Calculated properties

When IrInO4 [I41md] is calculated with SevenNet-l3i5 (machine-learned potential), the volume is 12.2 Å³ per atom.
We ran PET-OMAD-S (machine-learned potential) on SrAg2Te2 [P-3m1] and found that its volume is 28.1 Å³ per atom.
When La3CuSnSe7 [P63] ((0001) in-plane biaxial strain of +2.4%) is calculated with MACE-MPA-0 (machine-learned potential), the volume is 27.4 Å³ per atom.
When AuCuGa2Te4 [I-42m] is calculated with SOGGA, the volume is 27.8 Å³ per atom.
When Nb5VN3 [Cm] is calculated with DFT-PBEsol, the volume is 12.7 Å³ per atom.
When Lu3As2S [P-3m1] is calculated with DFT-HSE06, the volume is 22.0 Å³ per atom.
We ran OFR2 on Bi2O2S [Pnnm] and found that its volume is 17.6 Å³ per atom.
We ran DFT-PBEsol on YSc3O8 [Cm] ((010) in-plane biaxial strain of -0.8%) and found that its volume is 10.9 Å³ per atom.
When CdPbC4N4S4 [C2] is calculated with r2SCAN+SOC (remark: doubtful: it relaxed to a cell whose proportions differ from the given one's by over 8%), the volume is 20.2 Å³ per atom.
When RbCsBr2 [R-3m] is calculated with BEEF-vdW, the volume is 48.2 Å³ per atom.
When ZrTi2Si2 [P4/mbm] is calculated with DFT-PBEsol, the volume is 15.9 Å³ per atom.
We ran HSE12 on Ni6BSn2 [Fm-3m] and found that its volume is 11.8 Å³ per atom.
We ran DFT-r2SCAN on Sn2AlNbO6 [Pmm2] and found that its volume is 12.7 Å³ per atom.
We ran BLYP on Mo2CrMn3 [R-3m] ((0001) in-plane biaxial strain of +0.5%) and found that its volume is 13.0 Å³ per atom.
When NbMo2Se2Te4 [P3m1] (at 4.5 GPa) is calculated with rVV10, the volume is 23.7 Å³ per atom.
We ran DFT-HSE06 on SrTa2S6 [P-31m] and found that its volume is 24.9 Å³ per atom.
We ran optB86b-vdW on CdMgSSe [P3m1] and found that its volume is 25.9 Å³ per atom.
We ran SCAN+rVV10 on Rh3Sn [Fmmm] and found that its volume is 14.9 Å³ per atom.
When Sr2Zn4AlGaGe2 [Amm2] is calculated with DFT-HSE06, the volume is 20.6 Å³ per atom.
In experiments on Bi3O4Cl (C2/c), the volume is 18.66 Å³/atom (293 K, diffraction). When Bi3O4Cl [P4/mmm] is calculated with BEEF-vdW, the volume is 18.4 Å³ per atom.
We ran DFT-HSE06 on InGa3As2Sb2 [R3m] and found that its volume is 27.3 Å³ per atom.
When In3Ga4PAs6 [Cm] is calculated with GFN1-xTB (tight binding), the volume is 24.4 Å³ per atom.
When CaMg2Ag2 [I4/mmm] (+2% biaxial strain in the (100) plane) is calculated with vdW-DF2, the volume is 24.8 Å³ per atom.
Measurements on CuInS2 (I-42d) find a volume of 21.04 Å³/atom (diffraction). We ran vdW-DF-cx on chalcopyrite CuInS2 and found that its volume is 21.4 Å³ per atom.